Relaxed structures from a DFT study of Ba on B's site in BN (P63/mmc)

They can include metastable forms and reference structures, such as a clean host or a free molecule. Learned potentials proposed many of the starting structures, and made any amorphous part.

A periodic cell (B47BaN48, charge +3), relaxed in HSE06:
96
Lattice="3.7508 -6.4965 6.5286 -7.5016 0 6.5286 -5.001 -8.662 0" pbc="T T T"
N -3.525 -8.093 1.003
B -3.715 -4.997 1.178
N -2.511 -5.783 1.329
N 0.002 -1.473 1.32
B -1.258 -0.785 1.252
B -1.254 -5.058 1.541
N -1.257 -3.621 1.541
B -2.495 -2.89 1.494
B -0.003 -2.911 1.522
N -2.514 -1.454 1.462
Ba -4.845 -7.083 3.009
B -3.758 -12.265 4.829
N -2.511 -11.537 4.779
N 1.242 -5.049 4.817
N -5.008 -11.542 4.926
B -2.504 -10.102 4.92
N -8.748 -9.386 4.903
N -1.256 -9.381 4.892
B -8.747 -7.945 4.91
N -0.01 -7.22 4.893
B -0.008 -5.775 4.898
B -4.999 -1.449 4.851
B -7.507 -10.109 5.002
B -1.253 -7.945 4.992
N -1.26 -5.055 4.992
B -6.248 -3.61 4.988
B -1.256 -3.61 4.968
N -5 -2.893 4.952
N -2.505 -2.889 4.986
B -5.006 -10.113 5.092
N -3.756 -9.375 5.134
N -7.492 -7.223 5.109
B -7.507 -5.773 5.076
B -3.755 -3.608 5.053
N -6.253 -9.379 5.155
N -2.511 -7.224 5.201
B -2.494 -5.771 5.182
N -6.246 -5.059 5.179
N -3.759 -5.059 5.236
B -6.276 -7.956 5.381
B -3.733 -7.962 5.434
B -5.009 -5.751 5.466
N -5.008 -7.225 5.582
N -1.277 -11.993 7.468
N -2.678 -14.532 7.722
B -9.926 -7.217 7.742
B -3.823 -13.687 7.807
B -2.568 -11.476 7.774
B -11.228 -9.479 7.761
N -3.769 -12.253 7.901
N -9.983 -10.143 8.028
N -0.003 -10.083 7.964
N -8.727 -7.954 8.034
N -0.029 -5.774 8.032
B -5.019 -11.538 8.119
N -2.52 -10.07 8.055
B -8.744 -9.401 8.094
B -1.257 -9.365 8.064
B -0.01 -7.218 8.064
N -6.256 -12.269 8.189
B -7.507 -11.553 8.232
N -7.504 -10.112 8.223
N -5.009 -10.103 8.226
B -3.77 -9.369 8.221
N -1.252 -7.935 8.177
B -7.495 -7.22 8.209
N -7.518 -5.78 8.207
B -1.268 -5.046 8.175
N -6.259 -3.618 8.18
B -4.999 -2.915 8.17
B -6.258 -9.387 8.273
N -6.256 -7.943 8.314
N -3.756 -7.934 8.315
B -5.007 -7.215 8.341
B -2.501 -7.218 8.27
N -5.014 -5.773 8.324
N -2.507 -5.777 8.271
B -6.265 -5.056 8.265
B -3.758 -5.058 8.301
N -3.752 -3.621 8.253
B -7.498 -14.439 11.287
N -8.751 -13.713 11.286
N -6.237 -13.717 11.307
B -8.757 -12.265 11.283
B -6.243 -12.273 11.311
N -7.496 -11.548 11.274
B -7.502 -10.104 11.329
N -6.25 -9.386 11.341
B -3.749 -7.946 11.321
N -5.002 -7.221 11.326
N -2.497 -7.224 11.298
B -5.005 -5.774 11.313
N -4.99 -11.555 11.405
B -4.998 -10.11 11.371
N -3.745 -9.393 11.385
B -6.256 -7.942 11.354

A periodic cell (B47BaN48, charge +2, net moment 3 μB), relaxed in HSE06 with forces of up to 0.13 eV/Å left:
96
Lattice="3.7508 -6.4965 6.5286 -7.5016 0 6.5286 -5.001 -8.662 0" pbc="T T T"
N -3.523 -8.069 1.048
B -1.275 -0.78 1.242
B -3.71 -5.009 1.304
N -2.501 -5.777 1.429
N -0.001 -1.439 1.4
N -3.75 -3.588 1.493
B -2.497 -2.889 1.516
B -1.244 -5.049 1.59
N -1.252 -3.608 1.579
B 0 -2.893 1.572
Ba -5.046 -7.261 2.95
B -3.753 -12.267 4.831
N -2.506 -11.539 4.813
N 1.243 -5.047 4.782
N -5.005 -11.541 4.932
B -2.497 -10.104 4.931
N -8.747 -9.384 4.921
N -1.253 -9.382 4.897
B -8.753 -7.944 4.936
N -0.007 -7.218 4.858
B -0.003 -5.773 4.856
N -1.258 -5.053 4.94
B -1.254 -3.607 4.945
N -4.998 -2.891 4.93
B -5.001 -1.444 4.856
B -7.508 -10.107 5.006
B -1.247 -7.943 4.959
B -6.248 -3.605 4.962
B -3.753 -3.604 5.007
N -2.502 -2.886 4.964
B -5.002 -10.114 5.095
N -3.753 -9.373 5.118
N -7.493 -7.22 5.124
N -2.507 -7.221 5.137
B -7.507 -5.769 5.074
B -2.494 -5.769 5.105
N -6.243 -5.057 5.133
N -6.25 -9.376 5.159
N -3.756 -5.057 5.154
B -6.277 -7.952 5.384
B -3.724 -7.954 5.377
B -5.001 -5.746 5.379
N -5 -7.219 5.518
N -2.72 -14.549 7.511
N -1.26 -12.031 7.611
B -3.831 -13.7 7.806
B -11.219 -9.456 7.811
B -9.925 -7.208 7.841
B -2.552 -11.493 7.859
N -3.756 -12.272 7.982
N -9.978 -10.134 8.046
N 1.232 -7.951 7.977
B -0.018 -7.22 8.043
N -0.038 -5.776 8.014
N -2.516 -10.077 8.081
B -8.735 -9.395 8.116
B -1.256 -9.369 8.086
N -8.72 -7.947 8.081
N -6.253 -12.271 8.189
B -7.504 -11.552 8.224
B -5.014 -11.544 8.157
N -7.497 -10.11 8.224
N -5.002 -10.107 8.234
B -3.766 -9.368 8.216
N -1.254 -7.936 8.162
B -7.486 -7.214 8.214
B -2.504 -7.214 8.237
N -7.508 -5.772 8.214
N -2.512 -5.775 8.234
B -1.277 -5.048 8.154
N -6.257 -3.606 8.188
N -3.749 -3.615 8.231
B -4.994 -2.908 8.168
B -6.253 -9.385 8.264
N -6.249 -7.94 8.28
N -3.754 -7.933 8.277
B -5.003 -7.212 8.303
N -5.011 -5.77 8.285
B -3.758 -5.054 8.269
B -6.258 -5.049 8.253
B -7.498 -14.437 11.302
N -8.75 -13.712 11.281
N -6.239 -13.716 11.337
B -8.751 -12.269 11.308
B -6.246 -12.272 11.348
N -7.496 -11.549 11.315
N -6.248 -9.385 11.349
B -6.253 -7.941 11.334
B -3.749 -7.942 11.313
N -5.001 -7.221 11.294
N -2.496 -7.222 11.308
B -5.001 -5.773 11.3
N -4.991 -11.553 11.429
B -7.499 -10.106 11.352
B -4.997 -10.106 11.382
N -3.743 -9.389 11.383

A periodic cell (B47BaN48, charge +2, net moment 1 μB), relaxed in HSE06 with forces of up to 0.11 eV/Å left:
96
Lattice="3.7508 -6.4965 6.5286 -7.5016 0 6.5286 -5.001 -8.662 0" pbc="T T T"
N -3.511 -8.064 1.029
B -1.273 -0.781 1.223
B -3.703 -5.011 1.278
N -2.491 -5.773 1.405
N 0 -1.44 1.37
N -3.751 -3.591 1.488
B -2.496 -2.89 1.515
B -1.237 -5.046 1.58
N -1.249 -3.605 1.573
B 0.003 -2.893 1.556
Ba -5.021 -7.301 2.991
B -3.755 -12.266 4.827
N -2.507 -11.538 4.809
N 1.242 -5.046 4.778
N -5.006 -11.54 4.93
B -2.497 -10.103 4.934
N -8.748 -9.382 4.922
N -1.253 -9.38 4.9
B -8.75 -7.942 4.937
N -0.007 -7.217 4.859
B -0.005 -5.772 4.854
N -1.259 -5.052 4.944
B -1.255 -3.607 4.947
N -4.999 -2.891 4.933
B -5.001 -1.444 4.856
B -7.51 -10.107 5.012
B -1.248 -7.942 4.967
B -6.249 -3.607 4.967
B -3.754 -3.604 5.016
N -2.504 -2.885 4.967
B -5.003 -10.114 5.104
N -3.754 -9.374 5.132
N -7.49 -7.221 5.131
B -7.507 -5.769 5.082
B -2.494 -5.769 5.118
N -6.243 -5.059 5.144
N -6.252 -9.377 5.17
N -2.508 -7.22 5.155
N -3.756 -5.057 5.17
B -6.277 -7.953 5.409
B -3.727 -7.953 5.399
B -5.001 -5.746 5.404
N -5.002 -7.218 5.55
N -2.735 -14.55 7.516
N -1.258 -12.03 7.606
B -3.84 -13.696 7.787
B -2.559 -11.496 7.83
B -11.22 -9.454 7.782
B -9.916 -7.203 7.818
N -3.764 -12.269 7.948
N -9.981 -10.127 8.037
N 1.23 -7.951 7.979
B -0.021 -7.222 8.048
N -0.041 -5.779 8.017
B -5.019 -11.544 8.141
N -2.514 -10.081 8.075
B -8.734 -9.394 8.113
B -1.256 -9.369 8.085
N -8.719 -7.946 8.079
N -6.257 -12.271 8.185
B -7.506 -11.55 8.223
N -7.499 -10.109 8.224
N -5.004 -10.108 8.232
B -3.766 -9.373 8.219
N -1.258 -7.937 8.168
B -7.484 -7.214 8.221
B -2.507 -7.215 8.246
N -7.505 -5.772 8.217
N -2.512 -5.775 8.242
B -1.278 -5.047 8.157
N -6.255 -3.604 8.183
N -3.751 -3.613 8.233
B -4.995 -2.903 8.165
B -6.254 -9.386 8.269
N -6.249 -7.941 8.293
N -3.755 -7.937 8.287
B -5.003 -7.213 8.313
N -5.01 -5.769 8.295
B -3.758 -5.053 8.275
B -6.256 -5.047 8.256
B -7.497 -14.436 11.3
N -8.75 -13.712 11.286
N -6.236 -13.715 11.33
B -8.751 -12.267 11.303
B -6.245 -12.272 11.342
N -7.495 -11.548 11.31
B -7.499 -10.105 11.349
N -6.248 -9.385 11.346
B -6.253 -7.94 11.331
B -3.748 -7.943 11.309
N -5.001 -7.22 11.291
N -2.495 -7.221 11.305
B -5.003 -5.772 11.294
N -4.99 -11.553 11.426
B -4.997 -10.106 11.379
N -3.743 -9.39 11.381

A periodic cell (B47BaN48, charge -2, net moment 1 μB), relaxed in HSE06 with forces of up to 0.17 eV/Å left:
96
Lattice="3.7508 -6.4965 6.5286 -7.5016 0 6.5286 -5.001 -8.662 0" pbc="T T T"
B -1.328 -0.715 1.103
N 0.012 -1.409 1.201
N -2.493 -5.779 1.325
B -3.784 -5.036 1.37
B -1.262 -5.044 1.512
N -3.752 -3.589 1.537
N -1.249 -3.589 1.515
B -2.517 -2.875 1.501
B -0.002 -2.844 1.466
Ba -5.036 -7.674 2.662
B -3.757 -12.27 4.899
N -5.017 -11.529 4.898
N -2.509 -11.538 4.894
N -1.25 -9.382 4.916
N 0 -7.213 4.916
B 0.007 -5.758 4.906
N -1.266 -5.045 4.895
N 1.223 -5.026 4.933
B -6.25 -3.606 4.885
B -3.757 -3.602 4.944
B -1.259 -3.6 4.902
N -4.999 -2.891 4.886
N -2.507 -2.877 4.928
B -5.023 -1.432 4.923
B -7.516 -10.095 4.99
B -2.496 -10.114 4.959
N -8.753 -9.377 4.969
B -8.762 -7.926 4.975
B -1.235 -7.941 4.971
N -7.484 -7.214 5.041
B -7.499 -5.768 4.968
B -2.498 -5.767 5.031
N -6.24 -5.057 5.009
B -5.008 -10.106 5.058
N -6.255 -9.372 5.123
N -3.756 -9.37 5.089
N -2.496 -7.215 5.101
N -3.752 -5.049 5.067
B -4.998 -5.759 5.192
B -6.263 -7.934 5.267
B -3.73 -7.937 5.268
N -4.996 -7.21 5.373
B 2.481 -5.759 5.46
N -2.759 -14.539 7.051
N -10.993 -8.06 7.11
B -3.822 -13.74 7.614
B -11.169 -9.422 7.57
B -9.945 -7.242 7.662
N -1.259 -12.172 7.848
N -3.761 -12.285 7.877
B -2.48 -11.527 7.912
N -9.974 -10.121 8.04
N 1.211 -7.955 7.957
N -0.028 -5.774 8.049
B -4.988 -11.558 8.109
N -2.524 -10.073 8.102
B -8.739 -9.38 8.124
B -1.258 -9.379 8.132
N -8.729 -7.932 8.1
B -0.019 -7.225 8.058
N -6.255 -3.582 8.149
N -6.25 -12.265 8.197
N -7.493 -10.099 8.239
N -5 -10.104 8.212
B -3.755 -9.365 8.215
N -1.267 -7.933 8.202
B -7.499 -7.204 8.225
N -7.503 -5.758 8.176
B -6.26 -5.025 8.242
B -1.255 -5.049 8.213
B -4.99 -2.881 8.185
B -7.495 -11.544 8.256
B -6.245 -9.377 8.27
N -6.248 -7.928 8.302
N -3.761 -7.921 8.3
B -5.005 -7.193 8.335
B -2.505 -7.207 8.289
N -5.01 -5.75 8.316
N -2.506 -5.765 8.3
B -3.751 -5.043 8.336
N -3.744 -3.603 8.282
B -4.992 -10.106 11.334
N -6.246 -9.388 11.334
N -3.742 -9.392 11.333
B -6.246 -12.278 11.409
N -4.983 -11.55 11.36
N -7.495 -11.547 11.387
B -7.494 -10.117 11.378
B -6.226 -7.933 11.414
B -3.752 -7.925 11.426
N -6.227 -13.697 11.5
B -8.75 -12.31 11.496
N -4.998 -7.229 11.483
N -2.5 -7.23 11.513
N -8.752 -13.694 11.64
B -7.495 -14.417 11.991

A periodic cell (B47BaN48, charge +1, net moment 2 μB), relaxed in DD-RSH-CAM with forces of up to 0.15 eV/Å left:
96
Lattice="3.7508 -6.4965 6.5286 -7.5016 0 6.5286 -5.001 -8.662 0" pbc="T T T"
B -1.283 -0.774 1.196
B -3.78 -5.029 1.303
N 0.001 -1.434 1.322
N -2.502 -5.766 1.389
B -1.254 -5.044 1.546
N -3.755 -3.589 1.47
N -1.253 -3.6 1.531
B -2.512 -2.891 1.484
B -0.004 -2.886 1.511
Ba -4.986 -7.35 2.971
N 1.242 -5.046 4.804
B -3.754 -12.265 4.869
N -2.506 -11.539 4.854
N -8.746 -9.382 4.933
N -1.254 -9.38 4.927
B -8.752 -7.941 4.941
N -0.007 -7.217 4.876
B -0.004 -5.772 4.877
N -4.998 -2.891 4.942
B -4.999 -1.445 4.862
N -5.006 -11.539 4.961
B -7.507 -10.104 5.026
B -2.498 -10.105 4.979
B -1.248 -7.942 4.988
N -1.259 -5.051 4.969
B -6.249 -3.606 4.965
B -3.753 -3.605 5.025
B -1.254 -3.605 4.972
N -2.503 -2.883 4.989
B -5.003 -10.111 5.13
N -7.493 -7.219 5.128
B -7.506 -5.769 5.07
B -2.496 -5.769 5.126
N -6.246 -5.055 5.139
N -6.252 -9.373 5.182
N -3.754 -9.372 5.164
N -2.508 -7.22 5.17
N -3.756 -5.055 5.177
B -6.275 -7.945 5.401
B -3.731 -7.948 5.417
B -5.004 -5.75 5.382
N -5.004 -7.213 5.552
N -2.737 -14.541 7.546
N -10.998 -8.067 7.513
N -1.262 -12.186 7.721
B -11.211 -9.452 7.739
B -3.837 -13.679 7.797
B -9.916 -7.192 7.795
N -3.762 -12.256 7.945
B -2.49 -11.518 7.869
N -9.976 -10.129 8.015
N 1.225 -7.949 7.954
B -0.022 -7.214 8.036
N -0.044 -5.769 8.017
B -5.007 -11.54 8.126
N -2.513 -10.08 8.07
B -8.733 -9.387 8.096
B -1.258 -9.374 8.074
N -8.714 -7.941 8.059
N -1.258 -7.932 8.15
B -4.995 -2.901 8.145
N -6.257 -12.265 8.175
B -7.502 -11.546 8.214
N -7.496 -10.104 8.21
N -5.002 -10.101 8.214
B -3.753 -9.373 8.201
B -7.484 -7.207 8.198
B -2.503 -7.211 8.231
N -7.508 -5.765 8.184
N -2.515 -5.77 8.233
B -6.26 -5.041 8.227
B -1.277 -5.043 8.154
N -6.259 -3.599 8.151
N -3.75 -3.609 8.223
B -6.248 -9.381 8.251
N -6.247 -7.936 8.276
N -3.754 -7.93 8.269
B -5.001 -7.208 8.294
N -5.011 -5.763 8.278
B -3.758 -5.047 8.264
B -7.5 -14.436 11.307
N -8.75 -13.714 11.284
N -6.238 -13.714 11.338
B -8.752 -12.272 11.348
N -7.498 -11.548 11.339
B -6.252 -7.941 11.344
B -3.747 -7.943 11.312
N -5 -7.221 11.301
N -2.494 -7.223 11.307
B -5.001 -5.771 11.308
B -6.248 -12.271 11.361
N -4.991 -11.552 11.43
B -7.501 -10.107 11.377
B -4.998 -10.107 11.383
N -6.25 -9.385 11.355
N -3.744 -9.39 11.382

A periodic cell (B47BaN48, charge -1), relaxed in DD-RSH-CAM:
96
Lattice="3.7508 -6.4965 6.5286 -7.5016 0 6.5286 -5.001 -8.662 0" pbc="T T T"
N -2.491 -5.813 1.233
N 0.034 -1.44 1.218
B -1.292 -0.726 1.232
B -3.772 -5.022 1.256
N -3.732 -3.59 1.455
N -1.237 -3.621 1.469
B -2.496 -2.893 1.454
Ba -4.622 -7.456 2.719
B -3.74 -12.287 4.926
N -2.498 -11.558 4.908
N -8.739 -9.398 4.922
N -1.24 -9.4 4.949
B -8.744 -7.945 4.919
N 0.007 -7.235 4.91
B 0.016 -5.788 4.92
N 1.253 -5.063 4.88
B -6.237 -3.629 4.889
N -4.984 -2.916 4.876
N -2.491 -2.902 4.946
B -5.003 -1.46 4.876
N -4.997 -11.557 4.965
B -7.502 -10.117 4.97
B -2.485 -10.129 5.002
B -1.231 -7.962 5.007
N -7.468 -7.234 5.004
B -7.487 -5.789 4.955
N -6.228 -5.076 5.024
N -1.245 -5.069 4.966
B -3.742 -3.624 4.957
B -1.242 -3.623 4.957
B -4.993 -10.126 5.089
N -6.241 -9.394 5.092
N -3.741 -9.393 5.146
B -2.483 -5.789 5.095
N -3.74 -5.074 5.093
B -6.253 -7.957 5.227
N -2.491 -7.238 5.157
B -4.993 -5.776 5.237
B -3.727 -7.964 5.342
N -4.993 -7.229 5.401
N -10.968 -8.108 6.998
B -11.153 -9.457 7.491
B -9.896 -7.273 7.502
N -2.614 -14.51 7.729
N -1.246 -12.144 7.759
B -3.762 -13.756 7.933
N -3.739 -12.283 8.048
B -2.474 -11.527 7.952
N -9.966 -10.142 7.967
B -8.72 -9.407 8.037
N -8.709 -7.96 7.981
N 1.238 -7.972 7.968
B -8.756 -5.074 7.976
B -7.488 -2.879 7.967
N -2.509 -10.077 8.109
B -1.243 -9.383 8.093
B -7.484 -7.227 8.149
B -0.001 -7.229 8.08
N -7.498 -5.784 8.118
N -0.033 -5.788 8.088
N -6.245 -3.614 8.105
B -4.985 -2.908 8.131
N -6.243 -12.28 8.211
B -7.487 -11.566 8.228
B -4.975 -11.571 8.173
N -7.484 -10.121 8.198
N -4.993 -10.116 8.225
B -6.236 -9.396 8.241
B -3.746 -9.38 8.218
N -1.252 -7.943 8.175
B -6.253 -5.054 8.187
B -1.256 -5.065 8.201
N -3.741 -3.623 8.237
N -6.241 -7.948 8.258
N -3.752 -7.937 8.27
B -4.996 -7.218 8.288
B -2.496 -7.22 8.253
N -5.006 -5.776 8.27
N -2.507 -5.781 8.25
B -3.748 -5.063 8.28
B -4.983 -10.126 11.345
N -3.732 -9.412 11.337
N -6.213 -13.718 11.448
B -6.232 -12.298 11.39
N -7.486 -11.567 11.403
N -4.973 -11.567 11.361
B -7.485 -10.134 11.405
N -6.237 -9.403 11.357
B -6.231 -7.955 11.392
B -3.728 -7.957 11.378
N -2.489 -7.26 11.442
N -4.988 -7.237 11.395
N -8.747 -13.727 11.536
B -8.743 -12.309 11.489
B -4.973 -5.778 11.481
B -7.475 -14.461 11.925

A periodic cell (B47BaN48, charge -2, net moment 1 μB), relaxed in DD-RSH-CAM with forces of up to 0.20 eV/Å left:
96
Lattice="3.7508 -6.4965 6.5286 -7.5016 0 6.5286 -5.001 -8.662 0" pbc="T T T"
B -1.33 -0.707 1.129
N 0.014 -1.409 1.205
N -2.495 -5.781 1.327
B -3.784 -5.029 1.366
B -1.263 -5.044 1.504
N -3.753 -3.584 1.523
N -1.249 -3.59 1.505
B -2.518 -2.874 1.486
B -0.001 -2.844 1.457
Ba -5.065 -7.681 2.67
B -3.758 -12.272 4.922
N -5.017 -11.528 4.921
N -2.509 -11.54 4.918
N -1.25 -9.38 4.926
N -0.001 -7.212 4.925
B 0.007 -5.757 4.921
N -1.267 -5.044 4.91
B -6.251 -3.605 4.9
B -1.259 -3.599 4.919
N -4.999 -2.89 4.9
N -2.508 -2.877 4.942
B -5.024 -1.432 4.938
B -7.516 -10.094 4.998
B -2.494 -10.116 4.971
N -8.752 -9.377 4.981
B -8.759 -7.925 4.986
B -1.236 -7.939 4.975
N -7.481 -7.215 5.047
B -7.498 -5.769 4.977
B -2.499 -5.767 5.03
N -6.24 -5.056 5.014
N 1.222 -5.027 4.957
B -3.757 -3.601 4.954
B -5.007 -10.104 5.064
N -6.254 -9.371 5.125
N -3.754 -9.371 5.091
N -2.501 -7.216 5.094
N -3.752 -5.049 5.065
B -4.998 -5.758 5.187
B -6.261 -7.935 5.263
B -3.733 -7.939 5.263
N -4.996 -7.208 5.36
B 2.483 -5.76 5.481
N -2.753 -14.536 7.066
N -10.994 -8.064 7.126
B -3.82 -13.74 7.619
B -11.167 -9.427 7.57
B -9.941 -7.244 7.659
N -1.259 -12.158 7.845
N -3.761 -12.284 7.884
B -2.48 -11.523 7.912
N 1.206 -7.957 7.941
N -9.969 -10.127 8.023
B -0.021 -7.223 8.037
N -0.032 -5.771 8.028
B -4.988 -11.558 8.105
N -2.526 -10.071 8.093
B -8.735 -9.383 8.104
B -1.26 -9.375 8.115
N -8.723 -7.935 8.078
N -6.255 -3.585 8.134
N -6.249 -12.267 8.185
B -7.494 -11.546 8.238
N -7.49 -10.102 8.223
N -4.999 -10.104 8.203
B -3.755 -9.363 8.201
N -1.269 -7.931 8.176
B -7.496 -7.205 8.203
N -7.503 -5.758 8.159
B -1.259 -5.051 8.191
B -6.259 -5.028 8.22
B -4.989 -2.885 8.164
B -6.243 -9.378 8.252
N -6.248 -7.929 8.279
N -3.762 -7.92 8.277
B -5.005 -7.195 8.31
B -2.506 -7.206 8.26
N -5.011 -5.753 8.287
N -2.51 -5.765 8.27
B -3.753 -5.044 8.306
N -3.744 -3.605 8.259
B -6.244 -12.278 11.431
N -7.493 -11.548 11.408
N -4.982 -11.549 11.381
B -7.494 -10.118 11.396
B -4.993 -10.105 11.356
N -6.247 -9.389 11.351
N -3.743 -9.392 11.354
B -6.225 -7.933 11.432
B -3.753 -7.926 11.447
N -6.223 -13.696 11.521
B -8.749 -12.31 11.517
N -4.998 -7.23 11.502
N -2.5 -7.231 11.532
N -8.75 -13.694 11.656
B -7.494 -14.417 12.002

A periodic cell (B47BaN48, net moment 1 μB), relaxed in DD-RSH-CAM with forces of up to 0.17 eV/Å left:
96
Lattice="3.7508 -6.4965 6.5286 -7.5016 0 6.5286 -5.001 -8.662 0" pbc="T T T"
N -2.503 -5.822 1.221
N 0.049 -1.449 1.174
B -1.239 -0.771 1.202
B -3.784 -5.051 1.28
N -1.24 -3.624 1.437
B -2.494 -2.901 1.431
Ba -4.42 -7.534 2.828
B -3.743 -12.284 4.941
N -2.5 -11.556 4.932
N -8.737 -9.398 4.9
B -8.745 -7.946 4.904
N 0.002 -7.233 4.928
B -7.491 -5.785 4.946
B 0.009 -5.787 4.933
N 1.25 -5.062 4.887
B -6.239 -3.625 4.876
N -4.984 -2.915 4.861
N -2.492 -2.901 4.946
B -5 -1.462 4.855
N -4.998 -11.556 4.99
B -7.501 -10.118 4.962
B -2.488 -10.128 5.043
N -1.246 -9.396 4.98
B -1.235 -7.959 5.041
N -7.473 -7.231 4.988
N -6.235 -5.07 5.02
N -1.248 -5.068 4.992
B -3.743 -3.624 4.952
B -1.245 -3.621 4.972
B -4.997 -10.126 5.121
N -6.24 -9.39 5.091
B -2.486 -5.784 5.126
N -3.745 -5.074 5.102
N -3.744 -9.392 5.207
B -6.259 -7.952 5.222
N -2.498 -7.236 5.204
B -5.002 -5.77 5.241
B -3.731 -7.964 5.424
N -4.999 -7.226 5.413
N -10.997 -8.101 6.981
B -11.135 -9.46 7.441
B -9.896 -7.274 7.452
N -2.675 -14.526 7.817
N -1.267 -12.201 7.877
N -9.965 -10.145 7.929
N -8.713 -7.957 7.932
B -7.486 -2.898 7.931
B -3.802 -13.681 7.969
B -2.476 -11.527 8.013
N 0.015 -10.097 7.969
B -8.72 -9.404 8.001
N 1.259 -7.955 7.95
B -8.762 -5.079 7.952
N -3.756 -12.254 8.065
N -2.504 -10.08 8.134
B -1.24 -9.385 8.099
B -7.485 -7.226 8.122
B 0.009 -7.221 8.082
N -7.506 -5.785 8.093
N -0.021 -5.776 8.116
N -6.245 -3.616 8.081
B -4.984 -2.911 8.109
N -6.249 -12.273 8.223
B -7.494 -11.558 8.227
B -4.998 -11.545 8.185
N -7.49 -10.115 8.187
N -4.996 -10.101 8.233
B -6.243 -9.386 8.238
B -3.743 -9.374 8.227
N -6.243 -7.942 8.249
N -1.235 -7.94 8.173
B -6.258 -5.057 8.17
B -1.262 -5.054 8.221
N -3.742 -3.622 8.232
N -3.746 -7.931 8.263
B -4.996 -7.212 8.28
B -2.486 -7.219 8.254
N -5.008 -5.771 8.265
N -2.502 -5.779 8.257
B -3.749 -5.062 8.278
B -4.987 -10.123 11.336
N -3.736 -9.409 11.324
N -6.214 -13.714 11.437
B -6.236 -12.293 11.384
N -7.492 -11.563 11.409
N -4.978 -11.563 11.354
B -7.492 -10.128 11.416
N -6.243 -9.4 11.36
B -6.238 -7.955 11.39
B -3.73 -7.957 11.356
N -2.49 -7.262 11.421
N -4.993 -7.234 11.389
B -4.979 -5.777 11.44
N -8.754 -13.726 11.523
B -8.746 -12.304 11.477
B -7.478 -14.462 11.888

A periodic cell (B47BaN48, charge +3), relaxed in DD-RSH-CAM with forces of up to 0.19 eV/Å left:
96
Lattice="3.7508 -6.4965 6.5286 -7.5016 0 6.5286 -5.001 -8.662 0" pbc="T T T"
N 0.021 -1.412 1.14
N -2.515 -5.802 1.188
B -1.243 -0.696 1.243
B -3.771 -5.076 1.291
N -1.264 -3.597 1.443
B -2.509 -2.885 1.448
N -5.064 -5.712 1.562
Ba -4.148 -7.759 2.976
B -4.994 -1.455 4.828
N -8.751 -9.381 4.862
B -8.733 -7.946 4.903
N 1.233 -5.042 4.908
B -6.256 -3.608 4.883
N -5.002 -2.89 4.856
B -3.762 -12.264 4.981
N -5.012 -11.539 5.048
N -2.515 -11.534 4.977
B -7.497 -10.108 4.955
N -1.265 -9.376 5.037
N -7.498 -7.212 5.018
N -0.017 -7.212 4.972
B -7.504 -5.765 4.968
B -0.013 -5.766 4.977
N -6.255 -5.049 5.019
N -1.264 -5.049 5.044
B -3.755 -3.609 4.958
B -1.258 -3.605 5.01
N -2.508 -2.882 4.952
B -2.503 -10.106 5.134
N -6.252 -9.371 5.109
B -1.25 -7.938 5.127
N -3.761 -5.055 5.116
B -5.011 -10.114 5.202
B -6.273 -7.935 5.238
B -2.501 -5.76 5.193
B -5.016 -5.75 5.237
N -3.757 -9.374 5.323
N -2.51 -7.216 5.311
N -5.014 -7.208 5.42
B -3.743 -7.941 5.562
N -11.066 -8.024 6.947
B -11.182 -9.481 7.356
B -9.878 -7.219 7.401
N -9.985 -10.129 7.77
N -8.726 -7.942 7.818
B -8.731 -9.396 7.886
B -8.762 -5.047 7.943
B -7.507 -2.877 7.91
N -2.599 -14.422 8.042
N -0.022 -10.122 7.989
N 1.251 -7.918 7.956
N -6.27 -3.592 8.045
B -5.007 -2.903 8.021
B -3.81 -13.668 8.066
N -3.813 -12.24 8.102
B -2.573 -11.531 8.097
N -7.521 -10.098 8.133
B -1.268 -9.385 8.136
B -7.496 -7.201 8.072
B -0.011 -7.209 8.11
N -7.526 -5.763 8.079
N -6.286 -12.262 8.249
B -7.529 -11.544 8.202
B -5.053 -11.524 8.206
N -2.528 -10.094 8.194
B -6.275 -9.366 8.223
N -6.271 -7.924 8.23
N -1.255 -7.942 8.199
N -0.031 -5.766 8.164
B -6.275 -5.037 8.16
N -3.774 -3.605 8.199
N -5.033 -10.086 8.257
B -3.782 -9.372 8.261
N -3.769 -7.928 8.273
B -5.023 -7.198 8.28
B -2.511 -7.212 8.277
N -5.032 -5.758 8.269
N -2.523 -5.769 8.315
B -3.777 -5.046 8.287
B -1.282 -5.04 8.253
N -8.78 -13.697 11.315
N -3.758 -9.384 11.344
B -3.78 -7.949 11.348
N -6.246 -13.71 11.444
B -8.775 -12.262 11.392
B -6.258 -12.24 11.393
N -7.513 -11.542 11.394
N -5.004 -11.547 11.386
B -7.513 -10.092 11.432
B -5.012 -10.1 11.353
N -6.262 -9.379 11.379
B -6.27 -7.934 11.401
N -5.014 -7.212 11.36
N -2.506 -7.224 11.396
B -5.021 -5.76 11.36
B -7.545 -14.418 11.477
